ScAl3O3N2 (#186) by r2SCAN → magnetic moment per atom 0.00 μB/atom
NaYPt2As2 (P63/mmc) by r2SCAN → V/N 21.0 Å3/atom
PdTe (#194) by PBEsol → density 9.29 g/cm³, Fermi-level density of states 0.52 per eV per atom; vs lab value: PdTe (kotulskite, nickeline type, P63/mmc): density = 9.18 g/cm³
Na2CaZrO4 (#1) by HSE06 → theoretical min. direct gap 5.16 eV
Co2Si-type Sr2Ge by r2SCAN+rVV10 → magnetic moment per atom 0.00 μB/atom
Rb2LiScCl6 (#225) by r2SCAN+rVV10 → formation energy from the elements -2.43 eV/atom
KNO (#15) by r2SCAN, of the electrons alone, at long wavelengths → RI 1.584, optical birefringence 0.257
La3LuO (#221) by PBEsol, at 300 K with vibrations → mean atomic volume at room temperature from the PBEsol functional with lattice vibrations 26.35 Å3/atom
Li2GeS3 (Cmc21) by LDA → TDDFT absorption depth at 30.4 nm 194.3 nm, TDDFT absorption depth at 58.4 nm 27.2 nm, TDDFT reflectance at 30.4 nm 0.13 %, TDDFT reflectance at 58.4 nm 5.3 %, attenuation length at λ = 30.4 nm normalized to its value at λ = 58.4 nm 7.1
InCl (Cmcm) by HSE06 → theoretical min. direct gap 1.76 eV
N4O9 (#38) by r2SCAN+D4 → formation energy from the elements -0.13 eV/atom
Sc4N3H (#166) by r2SCAN (remark: the magnetic order is undecided) → max. atomic moment 0.20 μB, net magnetization 0.00 T, modulus of the electron spin polarization P(EF) 0.0 %, energy of the lowest non-ferromagnetic order relative to the ferromagnetic state -2.8 meV per magnetic atom
Nb2Be2Ge (#127) by r2SCAN → formation energy from the elements -0.26 eV/atom
BaMg3Hg2 (P6/mmm) by PBEsol → density 6.46 g/cm³, Fermi-level density of states 0.65 per eV per atom
Pb3Sb2Se5Br2 (#164) by HSE06+D3 → theoretical min. direct gap 0.87 eV, density 6.95 g/cm³, decomposition energy ΔEd (compound minus competing phases) 46 meV per atom
LiMnSe2 (#141) by r2SCAN → theoretical band gap 0.00 eV
NaAg3Se2 (#164) by r2SCAN → magnetic moment per atom 0.00 μB/atom
chalcopyrite ZnSiAs2 by a fit to the RPA's screening (on r2SCAN's bands) → screening wave vector 1.22 Å⁻¹
Ti3Ag7Ga2 (#123) by r2SCAN+rVV10 → V/N 16.3 Å3/atom
Cs2NaBiCl6 (#225) by r2SCAN → r2SCAN electronic dielectric constant 2.97
1T-NbSe2 by r2SCAN+rVV10, for the best-conducting or the mean polarisation → Epl of the lowest plasmon mode (best-conducting or average polarization) 20.72 eV
NaB3O5 (#5) by r2SCAN+rVV10 → V/N 10.1 Å3/atom; vs lab value: NaB3O5 (P21/c): volume = 11.12 Å³/atom (diffraction)
trigonal K2GeF6 by HSE06 → theoretical min. direct gap 8.85 eV
TiTa2NbB4 (#25) by r2SCAN → density 10.22 g/cm³, decomposition energy ΔEd (compound minus competing phases) -2 meV per atom, atomization energy per atom 7.37 eV/atom, Fermi-level density of states 0.23 per eV per atom
RbSc2NTe2 (#123) by r2SCAN → formation energy from the elements -1.53 eV/atom
KGeP (#160) by HSE06 → theoretical min. direct gap 1.83 eV
Li2Ag5In (#139) by PBEsol → phonon-limited electrical resistivity at room temperature in the lowest-resistivity direction 5.19 uOhm cm, ρ_max/ρ_min over crystal directions 1.19, phonon contribution to the electrical resistivity at 77 K (Ziman formula) 1.06 uOhm cm, phonon-limited TCR at room temperature 0.36 % per K, Drude relaxation time at room temperature 18.5 fs, DFT-PBEsol intraband plasma frequency 6.74 eV
NbI5Cl6 (P-1) by r2SCAN+rVV10 → magnetic moment per atom 0.00 μB/atom
Sb2Se2S (#11) by PBEsol → ε∞ 17.72, minimum optical phonon frequency at q = 0 46 cm⁻¹, max. Gamma-point phonon frequency (incl. LO/TO splitting) 310 cm⁻¹, average frequency of the IR-active modes 64 cm⁻¹
CaPt2B2 (C2/m), wavelength: 633, thickness: 10 by PBEsol → CIELAB yellow-blue coordinate b* -12, chroma 12, solar absorptance of a flat surface 62 %, light transmittance τv of a layer of thickness 10 nm under daylight illumination 69 %, spectral bandwidth of optical hyperbolicity 0.57 eV, difference in %R between polarizations (λ = 633 nm) 8 points
Zr3Rh5 (Cmcm) by r2SCAN → Fermi velocity 3.63 10⁵ m/s
half-Heusler ZrRhSb by r2SCAN+rVV10 → formation energy from the elements -1.13 eV/atom